DFT results

We ran GW (G0W0@HSE06) on SO₂ (P2₁) and found that its theoretical direct band gap is 7.214 eV.
We ran PET-OMat-S (machine-learned potential) on Ti₃NbRu₂ (P4/mmm) (constrained to the Ti₃NbCo₂ lattice) and found that its C44 is 88.76 GPa, its ν_VRH is 0.327, its longitudinal wave speed c_L in a polycrystal is 6.393 km s⁻¹, its transverse acoustic velocity v_T in polycrystalline form is 3.244 km s⁻¹ and its Θ_D (elastic) is 442.2 K.
We ran HSE06 hybrid DFT on Y₂CuAgSe₄ (Pm) and found that its theoretical band gap E_g is 2.25 eV.
When CsRb₂TcO₄ (I4̄2m) is calculated with MACE-MPA-0 (machine-learned potential), the bulk modulus K is 23 GPa.
We ran HSE06 hybrid DFT on La₃CuPbS₇ (P6₃) and found that its ΔH_f is -1.63 eV per atom.
When ordered TaGa₀.₇₅Al₀.₂₅ (Pmm2) (+1.5% [001] uniaxial strain, lateral dimensions fixed) is calculated with HISS+SOC, the DOS within ~0.2 eV of E_F is 0.150 states/eV per atom, the total energy per atom referenced to zero strain is 3.681 meV atom⁻¹ and the uniaxial stress (tension positive) is 4.651 GPa.
When O3-LiCrO₂ (AFM stacking of FM (0001) layers) is calculated with DFT (PBEsol), the average volume per atom is 8.7 Å³/atom. In experiments on LiCrO2 (R-3m), the volume is 8.76 Å³/atom (diffraction).
When Ru₃IrCo₃ (R3m) is calculated with MACE-MPA-0 (machine-learned potential), the bulk modulus K is 269 GPa.
When Cu₆ZnO₈ (Fm3̄m) is calculated with rSCAN, the theoretical band gap E_g is 0.00 eV.
When ordered ZrNBr₀.₂₅Cl₀.₂₅I₀.₅ (Ama2) is calculated with HSE06+D3, the average volume per atom is 23.2 Å³/atom.
We ran DD-RSH-CAM on SrMnF₆ (P312) (constrained to the CaMnF₆ lattice) and found that its maximum local spin moment is 3.084 μ_B.
We ran DFT (PBEsol) on HfVS₃Te (P3m1) (biaxial ε_∥ = +1.5%, (0001) plane) and found that its DOS within ~0.2 eV of E_F is 0.437 states/eV per atom, its spin polarisation in the vicinity of the Fermi level is 74.27 % and its maximum local spin moment is 1.221 μ_B.
When Ti₄NiRh (P4/mmm) (biaxial ε_∥ = -1%, (001) plane) is calculated with r2SCAN meta-GGA, the lattice parameter along the a axis is 2.999 angstrom, the c is 9.843 angstrom, the mass per unit volume is 6.624 g cm⁻³, the average nearest-neighbor distance is 2.637 angstrom, the shortest Rh nearest-neighbour distance is 2.666 angstrom and the first-shell Rh bond distance (max.) is 2.666 angstrom.
When EuSe₂ (Immm) is calculated with MACE-MPA-0 (machine-learned potential) (remark: without LO-TO splitting), the ω_max(Γ) is 263 1/cm.
We ran r2SCAN meta-GGA on MgV₂O₆ (P3̄1m) and found that its hole eff. mass (directional harmonic avg.) is 1.368 m₀.
We ran r2SCAN meta-GGA on V₄Cd₅O₁₂ (C2/c) (constrained to the V₄Mn₅O₁₂ lattice) and found that its average nearest-neighbor distance is 1.941 angstrom and its Cd-site bond distance averaged over the first neighbor shell is 2.152 angstrom.
We ran HSEsol on B4NP2As (Pmm2) and found that its theoretical direct band gap is 0.282 eV.
We ran r2SCAN+rVV10 on Y₅NiSe₄ (I4/m) (biaxial ε_∥ = +2.4%, (001) plane) and found that its average volume per atom is 24.5 Å³/atom.
When La₂Pt₃Pd₄ (Fmmm) is calculated with DFT (PBEsol), the theoretical band gap E_g is 0.00 eV.
When Li2TaO3 (Immm) is calculated with MACE-MPA-0 (machine-learned potential), the average volume per atom is 9.4 Å³/atom.
We ran BEEF-vdW on Ta₃Cr₂ (I4/mmm) (biaxial ε_∥ = +2.4%, (001) plane) and found that its DOS within ~0.2 eV of E_F is 1.191 states/eV per atom, its total energy per atom referenced to zero strain is 17.76 meV atom⁻¹ and its average in-plane stress (tensile positive) is 7.542 GPa.
We ran TASK on tetragonal SrZrO₃ (under 6 GPa) and found that its effective mass of electrons is 0.69 m₀.
We ran DFT (PBEsol) on Dy₂RePt₃Si₄ (P4̄m2) and found that its DOS within ~0.2 eV of E_F is 1.655 states/eV per atom, its spin polarisation in the vicinity of the Fermi level is -74.72 % and its maximum local spin moment is 4.721 μ_B.
We ran HSE03 on MgLi2SiS4 (Aem2) (remark: doubtful: it includes the strain energy of another functional's geometry) and found that its energy relative to the I4̄2m ordering is 161.8 meV atom⁻¹.
When CuAl2AsSe2 (I-4m2) (on the lattice of CuAl2PSe2) is calculated with r2SCAN meta-GGA, the average nearest-neighbor distance is 2.392 angstrom and the average nearest-neighbor distance at the 4-coordinate As site is 2.409 angstrom.
We ran vdW-DF2 on V₃Hf₂Ta₃C₈ (P2/m) and found that its DOS within ~0.4 eV of E_F is 0.411 states/eV per atom.
When InAl5P2As4 (P3m1) is calculated with GFN1-xTB (tight binding), the average volume per atom is 22.3 Å³/atom.
We ran r2SCAN meta-GGA on Ba₂HgAsBi (Cmc2₁) and found that its lattice parameter along the a axis is 4.839 angstrom, its cell length b is 17.58 angstrom, its c is 8.492 angstrom, its mass per unit volume is 6.981 g cm⁻³ and its average nearest-neighbor distance is 3.057 angstrom.
When ordered HfPtS₁.₅Se₂.₅ (P3m1) (under 4 GPa) is calculated with HSE12s (remark: doubtful: the gap is so narrow that the bands may be crossed or inverted), the theoretical direct band gap is 1.238 eV.
We ran r2SCAN meta-GGA on TaW3Cu2 (Cmmm) (+3% uniaxial strain along [010]) and found that its average volume per atom is 15.1 Å³/atom.
When α-AgGaO₂ (R3̄m) (+2.25% biaxial (0001) strain at constant perpendicular cell length) is calculated with MVS (remark: doubtful), the hole eff. mass (directional harmonic avg.) is 1.172 m₀.
When hexagonal Ti₅Si₃ is calculated with HSE06 hybrid DFT, the DOS within ~0.4 eV of E_F is 0.396 states/eV per atom.